HSE gives SrCa2Ga9 in R-3m a N(E) within ~0.4 eV of E_F of 0.370 states/eV per atom. DFT-LDA predicts that the WRhPt (100) surface in I4mm (4.1 Å thick layer) has a N(E) within ~0.2 eV of E_F of 1.014 states/eV per atom. r2SCAN+SOC gives substitutional K on the Zr site (site 1 of 4) in Zr5Te6 in P-3m1 (substituted fraction x = 1/15) (remark: doubtful: it includes the strain energy of another functional's geometry) a substitutional energy of 1.52 eV. GGA-PBEsol predicts that a (100) film of Ta3WMo2 (≈9-Å-thick layer with the outermost Mo substituted by Nb, indices in the ordered crystal's lattice basis) has a mean nearest-neighbour distance of 2.724 angstrom, a z_max − z_min of the atomic positions of 6.920 angstrom and a nearest-neighbour distance from a substitution site to the rest of the slab of 2.752 angstrom. GGA-PBEsol predicts that CsRb2Au3As2 in R-3m has a formation enthalpy of -0.47 eV atom⁻¹. r²SCAN predicts that the ZrTaRu (100) surface in I4mm (11.1 Å thick layer) has a work function Φ of 3.86 eV. HSE predicts that substitutional As on the Si site (site 1 of 2) in SrCaAuSi3 in Fmmm (substituted fraction x = 1/12) has a substitutional energy of -0.19 eV. HLE16 predicts that Ir substituting for Ge in rutile GeO2 in P42/mnm (1 in 16) has a calculated largest eigenvalue gap in the neighborhood of the Fermi level of 0.810 eV and a calculated electronic gap between occupied and empty levels of 0.288 eV. Experimentally, undoped GeO2 (rutile, P42/mnm) has a band gap of 4.6 eV (single crystal, spectroscopic ellipsometry). GGA-PBEsol predicts that the RuRh3Co2 (11-20) surface in P3m1 (7.9 Å thick layer) has a magnetic moment per atom of 0.62 μ_B/atom. HSE gives neutral antisite Pt on the Ge sublattice (site 1 of 3) in Sr2PtZn3Ge4 in P-4m2 (30-atom cell, chemical potentials of the pure elements) (remark: doubtful: it includes the strain energy of another functional's geometry) a formation energy E_f of -0.99 eV. BLYP predicts that substitutional Sb on the Si site in scheelite-type zirconium silicate (substituted fraction x = 1/8) has a calculated largest eigenvalue gap in the neighborhood of the Fermi level of 2.388 eV and a calculated electronic gap between occupied and empty levels of 0.120 eV. In the lab, undoped ZrSiO4 (amorphous) shows a band gap of 6.0 eV. AM05 predicts that substitutional Pb on the Si site in PtGaSi in F-43m (substituted fraction x = 1/8) (remark: doubtful: it includes the strain energy of another functional's geometry) has a substitutional energy of 1.36 eV.